First-principles data

Task: estimate the G₀W₀@r²SCAN result for CNOF5 (P1).
Answer: computed minimum direct gap minus fundamental gap from G0W0, excluding exciton binding 0.00 eV

Q: What does PBEsol give for ZrNb3Al2C2 (P3m1)?
A: The V/N is 14.9 Å3/atom.

Q: What does r2SCAN give for Lu5YNiCu3 (P4mm)?
A: The E_form is -0.22 eV/atom.

Task: estimate the r²SCAN, harmonic result for Hf2CoCuSn2 (I-42d) (element: Sn).
Answer: r2SCAN-calculated lowest optical vibrational frequency at Γ (minus sign for imaginary modes) 84 1/cm, ω_max(Γ) (r2SCAN, no LO-TO splitting) 238 1/cm, lowest r2SCAN phonon frequency at zone-boundary points q = G/2 (negative if imaginary) 65 1/cm, largest-magnitude imaginary frequency in the r2SCAN phonon spectrum (shown as negative, 0 if none) 0 1/cm, highest r2SCAN phonon frequency 260 1/cm and average phonon frequency ⟨ω⟩ calculated with r2SCAN 160 1/cm

Q: What does r2SCAN give for AgIr2S4 (P2/m)?
A: The plasma energy (minimum over polarisation directions) is 1.21 eV, the fraction of incident solar radiation absorbed by a flat surface is 72 %, the visible light transmittance of a film 200 nm thick is 8 % and the ratio of the two largest principal plasma energies (smaller/larger) is 0.85.

Q: What does r²SCAN+rVV10 give for BaAuSF (P4/nmm)?
A: The total magnetic moment per atom is 0.00 Bohr magnetons per atom.

Measurements on SnSe (Pnma) find a density of 6.179 g/cm³.
Q: What does vdW-DF-cx give for SnSe (tin monoselenide) (P2_1/m)?
A: The D_calc is 6.32 g cm⁻³ and the E_hull (compound itself excluded from the hull) is -86 meV atom⁻¹.

Q: What does r2SCAN give for KOsO3N (Cc)?
A: The D_calc is 4.65 g cm⁻³ and the energy of cohesion is 4.77 eV/atom.

In the lab, HgGa2S4 (I-4) shows a band gap of 2.84 eV (300 K, same data interpreted as direct gap, unpolarized, optical measurements).
Task: estimate the HSE06 result for defect chalcopyrite mercury thiogallate (I-4).
Answer: computed E_gap 2.70 eV

Q: What does r2SCAN give for SmNi2Sb2 (P4/nmm) (remark: 4f moments left out)?
A: The total magnetic moment per atom is 0.00 Bohr magnetons per atom.

Task: estimate the r2SCAN result for rock-salt ZrSe.
Answer: V/N 20.5 Å3/atom

Q: What does HSE06 give for KLaO2 (P4/nmm)?
A: The computed E_gap is 3.70 eV.

Experimentally, RhSbTe (pyrite type) has a density of 8.96 g/cm³ (298 K, X-ray density).
Q: What does r2SCAN give for RhSbTe (Pca2_1)?
A: The D_calc is 8.72 g cm⁻³, the E_hull (compound itself excluded from the hull) is -64 meV atom⁻¹ and the energy of cohesion is 3.98 eV/atom.

Q: What does PBEsol give for SrMg3Tl (P4/nmm) (wavelength: 300, thickness: 10)?
A: The chroma is 4, the fraction of incident solar radiation absorbed by a flat surface is 28 %, the light transmittance τv for a 10-nm-thick layer is 18 % and the width of the hyperbolic energy window is 0.00 eV.

Task: estimate the r2SCAN result for RuCu2AlSi (P4/mmm).
Answer: E_form -0.35 eV/atom

In the lab, GeS2 (phase not stated) shows a band gap of 3.4 eV.
Q: What does GW (G₀W₀@r²SCAN) give for tetragonal GeS2 (I-42d) (start: r²SCAN)?
A: The computed E_gap is 4.09 eV.

Q: What does r²SCAN+rVV10 give for CdSnTeO6 (P312)?
A: The E_form is -1.49 eV/atom.

Q: What does PBE give for ScBe2P2 (P-3m1)?
A: The D_calc is 2.94 g cm⁻³, the E_hull (compound itself excluded from the hull) is 0 meV atom⁻¹, the energy of cohesion is 4.45 eV/atom and the density of states at the Fermi energy is 0.31 per eV per atom.

Task: estimate the r2SCAN result for Sr2LaNbO6 (P2_1).
Answer: total magnetic moment per atom 0.00 Bohr magnetons per atom

Q: What does r2SCAN give for K3BaMgSn (P3m1)?
A: The V/N is 58.4 Å3/atom.

Q: What does r²SCAN+rVV10 give for RbCd4As3 (R-3m)?
A: The E_form is -0.33 eV/atom.

Q: What does PET-OMAD give for Ca3PdAu2Zn3 (P-62m)?
A: The thermal pressure coefficient at 300 K from a machine-learning potential is 3.49 MPa/K.

Q: What does r²SCAN, averaged at 300 K give for ZrBrCl4 (P-1)?
A: The mean hole effective mass mh* is 25.40 m₀.

Task: estimate the r²SCAN+rVV10 result for LiBaSb (P-6m2).
Answer: electron effective mass m* 0.47 m₀

Q: What does r²SCAN+rVV10 give for CsInCl4 (Pnma)?
A: The D_calc is 3.18 g cm⁻³, the E_hull (compound itself excluded from the hull) is 62 meV atom⁻¹ and the energy of cohesion is 3.22 eV/atom.

Task: estimate the G₀W₀@r²SCAN result for Cs2MgI2Cl2 (I4/mmm).
Answer: computed G0W0 band gap to which the spectrum is shifted 6.14 eV and computed Eg (G0W0) 6.14 eV

Task: estimate the PBEsol, with HSE06's band energies result for YHSe (P-6m2) (carriers: holes).
Answer: relative contribution of acoustic modes to the resistivity of holes, to the nearest 5% 5 % and density of states effective mass m*d of holes from HSE06 bands 0.30 m₀

Q: What does r²SCAN+rVV10, from the optical spectrum give for ThSb2 (thorium diantimonide) (P4/nmm)?
A: The plasma frequency of the conduction electrons is 4.53 eV.

Task: estimate the r²SCAN+D4 result for BiSI (bismuth sulfoiodide) (Pmmn).
Answer: closest approach in energy of the top valence band to the next lower band around the VBM 0.00 eV, hole effective mass in the lightest direction 0.22 m₀, hole effective mass in the heaviest direction 3.89 m₀ and VB1–VB2 splitting at the VBM 0.35 eV

When BiTeCl (P63mc) is measured, the band gap is 0.77 eV (an absorption edge that doping may raise slightly, at 5 K, by infrared transmission, on thin flakes).
Task: estimate the HSE06 result for BiTeCl (bismuth tellurochloride) (P6_3mc).
Answer: computed minimum direct band gap 1.87 eV

Task: estimate the PBEsol result for Ba5Ga (P4/mmm).
Answer: ω_log 3.0 meV, London magnetic penetration depth of the defect-free crystal 121 nm, intrinsic coherence length ξ0 51 nm, superconducting gap anisotropy on the Fermi surface 80 % and λ⟨ω²⟩ 27 meV²

Q: What does r2SCAN give for Pd2CuGa (I4/mmm)?
A: The E_form is -0.50 eV/atom.